First-principles data

r2SCAN+rVV10 gives RbLuS2 (space group #166) a magnitude of the Lu quadrupole coupling constant of 350 MHz, a highest ν_NQR(Lu) of 75.1 MHz, an electric field gradient Vzz at S of -0.33 ×10²¹ V/m², an asymmetry parameter η of the S EFG tensor of 0.00, a magnitude of the S quadrupole coupling constant of 0.562 MHz and a highest ν_NQR(S) of 0.281 MHz. r2SCAN+rVV10 shifted to the HSE06 gap predicts that RbPb2NpBr8 (space group P2/m) has a n at 589 nm along the indicatrix axis 26° from the crystallographic c axis of 1.95, a refractive index at 589 nm for light polarized along b of 2.00 and a refractive index at 589 nm for light polarized at 27° to a of 2.03. r2SCAN+rVV10 gives Na3Y2BiSe6 (space group C2/m) a density of states effective mass for electrons of 1.3 m_0, a CB effective density of states at 300 K of 3.7e+19 per cm³, a CB1–CB2 separation of 0.18 eV, a hole effective mass mh* of 1.3 m_0, a hole density-of-states effective mass of 4.9 m_0 and a hole effective density of states (Nv) at 300 K of 2.7e+20 per cm³. In the lab, GaSe (P-6m2) shows a bulk modulus of 28.6 GPa (the Reuss average, which is a lower bound, from measured elastic constants). r2SCAN+rVV10 predicts that GaSe (space group #12) has a bulk modulus of 24 GPa. HSE06 hybrid DFT predicts that CuCoV4O12 (space group P1) has a largest sphere-integrated Co moment magnitude of 2.58 Bohr magnetons and a largest sphere-integrated Cu moment magnitude of 0.78 Bohr magnetons. r2SCAN+U gives NaFe(SO4)2 (space group C2/m) an elastic stiffness C44 of 33.6 GPa, an elastic stiffness C55 of 22.0 GPa, an elastic stiffness C66 of 41.1 GPa, an elastic stiffness C15 of -12.0 GPa, an elastic stiffness C25 of -10.1 GPa and an elastic stiffness C35 of -7.4 GPa. r2SCAN+rVV10 predicts that Rb3Ag2MgBr9 (space group #164) has a real part of the dielectric function at 633 nm of 1.2 and an imaginary part of the relative permittivity at 633 nm of 1.7. r2SCAN+U gives LiVO(PO4)·2H2O (space group #64) an E_f of -1.93 eV per atom.